formula & space group & case & method & remark & result & experiment \\
\hline
ordered Cd$_{0.2}$Zn$_{0.8}$Te & I$\bar{4}$m2 & - & DFT-r2SCAN & - & calculated band gap 1.44 eV & - \\
Ba$_{2}$PbSnO$_{6}$ & P4/mmm & - & DFT-PBEsol & - & energy of formation -2.06 eV/atom & - \\
Li$_{3}$In & I4/mmm & - & PW91 & - & density of states within about 0.2 eV of the Fermi level 0.392 states/eV per atom; mean Fermi velocity 6.862 10⁵ m/s & - \\
HfZr$_{2}$CN$_{2}$ & P3m1 & 8 GPa & DFT-PBE & - & change in volume -3.014 % & - \\
ZrGeSi2O8 & P2/m & -1% biaxial strain in the (100) plane & DFT-PBEsol & - & calculated band gap 1.33 eV & - \\
Mg2InAl3O8 & R-3m & - & DFT-PBEsol & - & energy of formation -2.77 eV/atom & - \\
Zn$_{3}$GeO$_{4}$ & R3m & (0001) biaxial strain, ε = -0.5% & rev-vdW-DF2 & doubtful: the gap is so narrow that the bands may be inverted & mean electron mass 0.16 m_e & - \\
NbN & Fm-3m & at 9 GPa & DFT-PBEsol & - & elastic constant C44 94.35 GPa; Poisson's ratio (Hill average) 0.312; longitudinal speed of sound in a polycrystal 8.238 km/s; transverse speed of sound in a polycrystal 4.309 km/s; elastic Debye temperature 661.0 K & NbN (Fm-3m) at ambient pressure: C44 = 117 GPa (295 K, neutron scattering), Poisson's ratio = 0.26 (sound velocity), Debye temperature = 363 K (calorimetric, heat capacity); NbN (hexagonal epsilon-NbN, P63/mmc) at ambient pressure: longitudinal speed of sound = 8.77 km/s (ceramic, 300 K, ultrasonic interferometry), transverse speed of sound = 4.91 km/s (ceramic, 300 K, ultrasonic interferometry) \\
Ge$_{2}$N$_{2}$O & Cmc2$_{1}$ & uniaxially strained by -1.5% along [001], zero transverse strain & DFT-r2SCAN & - & calculated smallest direct gap 3.550 eV & - \\
WMo$_{2}$S$_{6}$ & Cm & under uniaxial strain of -1.5% in the [010] direction & MACE-MPA-0+D3(BJ) (machine-learned potential) & - & energy relative to the unstrained cell 3.567 meV/atom; uniaxial stress, positive in tension -4.366 GPa & - \\
sodium lanthanum titanate & I$\bar{4}$2m & (100) biaxial strain, ε = +1.2% & SevenNet-l3i5+D3(BJ) (machine-learned potential) & - & volume 11.7 Å³/atom & - \\
Sc$_{3}$AlO$_{6}$ & Cm & - & MACE-MPA-0 (machine-learned potential) & without LO-TO splitting & top optical phonon 696 cm-1 & - \\